Mn1 Ru1 Si1 in P-62m, No. 189 / r2SCAN meta-GGA / enthalpy of formation: -0.56 eV/atom
Au3 O6 Y1 in P-1, No. 2 / r2SCAN meta-GGA / calculated band gap: 0.00 eV
potassium monophosphide(101) in P2_12_12_1, No. 19 / r2SCAN+rVV10 / valence band maximum below the vacuum level: 1.80 eV
F2 H1 O4 P1 Zr1 in P2, No. 3 / r2SCAN+rVV10 / cell volume per atom: 11.4 Å^3/atom
WBC in Pnma / r2SCAN meta-GGA / enthalpy of formation: 0.08 eV/atom
BiPtO4 in R-3 / r2SCAN+rVV10 / cell volume per atom: 11.9 Å^3/atom
Co1 Si2 Ta1 in Cmcm, No. 63 / r2SCAN meta-GGA (remark: the magnetic order is undecided) / total magnetic moment per atom: 0.05 μB per atom
cryolite-type K3DyF6 / the RPA on two polymorphs / RPA correction to ΔE relative to the starting polymorph: 0.0 meV per atom / ΔE_RPA relative to the initial structure: 0.0 meV per atom
Co1 Zn1 in P4/mmm, No. 123, double counting: fixed, bands: r2scan, kelvin: 600 / r2SCAN+DMFT at 600 K with a fixed double counting / magnetic-ion contribution to the states at the poorer edge of the DMFT gap (0 if there is no gap or a wide band sets it): 0.00 %
Cu1 Mn2 N4 W1 in I-4, No. 82 / r2SCAN meta-GGA / maximum local magnetic moment: 3.62 μB / magnetisation μ0M: 0.09 T / absolute spin polarisation at the Fermi level: 4 % / min(E_non-FM) − EFM: -118 meV per magnetic atom
Fe1 O2 Sr1 in Cmcm, No. 63 / r2SCAN meta-GGA / maximum local magnetic moment: 3.29 μB / magnetisation μ0M: 0.00 T / min(E_non-FM) − EFM: -111 meV per magnetic atom; vs experiment: Fe1 O2 Sr1 (P4/mmm): ordered moment = 3.6 μB (for Fe, at 10 K, by neutron diffraction, on a powder)
Be1 Hg1 S2 in I-42d, No. 122 / G0W0 from r2SCAN, before the exciton / calculated G0W0 band gap without excitonic effects: 2.82 eV
Hf1 Zn3 in Pm-3m, No. 221 / r2SCAN meta-GGA / cell volume per atom: 16.0 Å^3/atom
F9 K7 Mg3 Nb2 O12 Ru2 in P4/nmm, No. 129 / r2SCAN meta-GGA / maximum local magnetic moment: 1.31 μB / magnetisation μ0M: 0.00 T / min(E_non-FM) − EFM: -126 meV per magnetic atom
Cu3 In1 O3 in P-1, No. 2 / r2SCAN meta-GGA / mass per unit volume: 6.27 g/cm³ / decomposition energy (negative if stable): 108 meV per atom / cohesive energy: 4.11 eV/atom
Ga2B in P2/m / r2SCAN meta-GGA / enthalpy of formation: 0.07 eV/atom